{"formula": "trigonal Ag7 Au3 Zn1", "sg": "P3", "case": "neutral silver monovacancy (V_Ag) (next to 7 Ag, 2 Au and 2 Zn), 33-atom cell", "xc": "HSEsol", "density of states within about 0.4 eV of the Fermi level [states/eV per atom]": 0.223}
{"formula": "CoCrP2", "sg": "P21/m", "case": "(001) surface, 5.8 Å film", "xc": "DFT (PBEsol)", "net moment [μB per atom]": 0.24}
{"formula": "orthorhombic Cu1 Sb1 Te1", "sg": "Pnma", "xc": "LDA (VWN)", "computed band gap [eV]": 0.00}
{"formula": "tetragonal Br4 Cl2 Mn1 Tl2(101) surface", "sg": "I4/mmm", "case": "22.8 Å film", "xc": "DFT (PBEsol)", "largest spin moment on one atom [μB]": 2.791}
{"formula": "orthorhombic Al3 Ca4 Si1", "sg": "Pmm2", "case": "gallium atom occupying a silicon lattice site (Ga_Si), 1 in 4", "xc": "r2SCAN+SOC", "remark": "doubtful: it includes the strain energy of another functional's geometry", "substitution energy [eV]": 0.17}
{"formula": "tetragonal Pt1 Rh2(100) surface", "sg": "I4/mmm", "case": "6.8 Å film", "xc": "DFT (PBEsol)", "density of states within about 0.2 eV of the Fermi level [states/eV per atom]": 1.816}
{"formula": "monoclinic ordered SnS1.6Se0.4", "sg": "C2/m", "case": "two-dimensional crystal, 2 layers", "xc": "r2SCAN+D3(BJ)-ATM", "cleavage energy [J/m²]": 0.24}
{"formula": "orthorhombic Al7 Ge1 Ti8", "sg": "Fmmm", "case": "middle pair", "xc": "DFT-LDA", "density of states within about 0.4 eV of the Fermi level [states/eV per atom]": 0.835}
{"formula": "monoclinic Bi1 Nb5", "sg": "C2/m", "case": "antimony atom occupying a bismuth lattice site (Sb_Bi), 1 in 4", "xc": "DFT (PBEsol)", "density of states within about 0.4 eV of the Fermi level [states/eV per atom]": 0.831}
{"formula": "hexagonal Ag1 Ce1 Pb1", "sg": "P63mc", "xc": "hybrid DFT (HSE06)", "density of states within about 0.2 eV of the Fermi level [states/eV per atom]": 0.108, "spin polarisation near the Fermi level [%]": 46.21, "largest spin moment on one atom [μB]": 1.007}
{"formula": "Rb2Cu2ZrS4", "sg": "C2/m", "case": "(010) surface, 3.8 Å film", "xc": "hybrid DFT (HSE06)", "surface energy [J/m²]": 0.20}
{"formula": "K2 Ni1 O2", "case": "thin (110)-oriented layer, about 11 Å thick, with Co for the outermost Ni", "xc": "rev-vdW-DF2+U", "largest spin moment on one atom [μB]": 2.465}
{"formula": "trigonal N1 Ti1 V1", "sg": "P3m1", "xc": "r2SCAN+rVV10", "density of states within about 0.4 eV of the Fermi level [states/eV per atom]": 0.435}
{"formula": "tetragonal Gd1 Rb1 Te4", "sg": "P4/nbm", "case": "zirconium atom occupying a gadolinium lattice site (Zr_Gd), 1 in 4", "xc": "DFT (PBEsol)", "remark": "doubtful", "net spin moment of the cell [μB]": 21.21, "largest spin moment on one atom [μB]": 6.993}
{"formula": "trigonal Ag5 O6 Pb2", "sg": "P-31m", "case": "neutral carbon interstitial defect (C_i), 26-atom cell", "xc": "BEEF-vdW", "density of states within about 0.4 eV of the Fermi level [states/eV per atom]": 0.137}
{"formula": "IrRuO4", "sg": "P21/c", "xc": "DFT (PBEsol)", "density of states within about 0.4 eV of the Fermi level [states/eV per atom]": 0.557, "energy of mixing from RuO2 and IrO2 in the Pa-3 structure [meV/atom]": -10.95}
{"formula": "monoclinic Cu5 Ge2 P13 Si10", "sg": "Cm", "case": "close pair", "xc": "r2SCAN+D3(BJ)-ATM", "interaction energy of the pair (negative for attraction) [eV]": -0.732}
{"formula": "orthorhombic Ag2 Ba1 Ge1 S4", "sg": "I222", "xc": "DFT (r2SCAN)", "energy of formation [eV per atom]": -0.95}
{"formula": "orthorhombic Cd3 Pb1 S1 Se3", "sg": "Pmm2", "xc": "DFT-LDA", "computed widest gap near the Fermi level [eV]": 0.744, "computed gap between filled and empty levels [eV]": 0.744}
{"formula": "tetragonal Cu4 Ni1 Pt4", "sg": "I4/mmm", "xc": "PET-OMat-S (machine-learned potential)", "remark": "without LO-TO splitting", "top optical phonon [cm⁻¹]": 203}
{"formula": "rhombohedral N1 Sn1 Y2(11-20) surface", "sg": "R-3m", "case": "7.0 Å film", "xc": "DFT-LDA", "work function [eV]": 3.32}
{"formula": "monoclinic ordered Ge0.8Si0.2(100) surface", "sg": "C2/m", "case": "17.2 Å film, hydrogen-capped", "xc": "HSE06@PBE", "computed smallest direct gap [eV]": 1.500, "lab value": "Ge0.8Si0.2 (hexagonal (lonsdaleite, 2H) random alloy, P63/mmc): band gap = 0.57 eV (nanostructure, 4 K, photoluminescence)"}
{"formula": "Fe2 Ni6 Pd1", "case": "thin (001)-oriented layer, about 7 Å thick (on the ordered crystal's own axes), with Mn for the outermost Ni", "xc": "DFT-LDA", "net moment [μB per atom]": 1.80}
{"formula": "monoclinic Hf2 S5 Se1 Ti1", "sg": "Cm", "case": "two-dimensional crystal, 2 layers", "xc": "SCAN+rVV10", "ionization potential [eV]": 6.27}
{"formula": "tetragonal Pt2 Rh5", "sg": "I4/mmm", "case": "neutral rhodium monovacancy (V_Rh) (site 3 of 3), 35-atom cell, Rh-rich", "xc": "PET-OMat-S (machine-learned potential)", "defect formation energy [eV]": 1.83}
{"formula": "monoclinic ordered CdS0.6Te0.4", "sg": "Cm", "case": "phosphorus atom occupying a sulfur lattice site (P_S) (site 3 of 3), 1 in 9", "xc": "hybrid DFT (HSE06)", "remark": "doubtful: it includes the strain energy of another functional's geometry", "substitution energy [eV]": 2.51}
{"formula": "orthorhombic Cu8 Ga1 Ge2", "sg": "Immm", "xc": "DFT (PBEsol)", "volume [Å³ per atom]": 12.7}
{"formula": "monoclinic Sn2 Sr1 Zn2(010) surface", "sg": "P21/m", "case": "4.5 Å film", "xc": "hybrid DFT (HSE06)", "remark": "doubtful: it includes the strain energy of another functional's geometry", "surface energy [J/m²]": 0.62}
{"formula": "hexagonal K3Bi", "sg": "P63/mmc", "case": "(0001) surface, 16.3 Å film", "xc": "HISS+SOC", "computed band gap [eV]": 0.28}
{"formula": "tetragonal Au1 Rh2 Zr2", "sg": "P4/mbm", "xc": "HISS", "density of states within about 0.2 eV of the Fermi level [states/eV per atom]": 0.540}
{"formula": "NbTeSeI2", "sg": "C2/m", "xc": "HSEsol", "computed band gap [eV]": 1.31}
{"formula": "NaBaGaF6", "sg": "P312", "case": "neutral H interstitial, 27-atom cell", "xc": "hybrid DFT (HSE06)", "remark": "doubtful: two programs disagree under PBEsol", "largest spin moment on one atom [μB]": 0.849}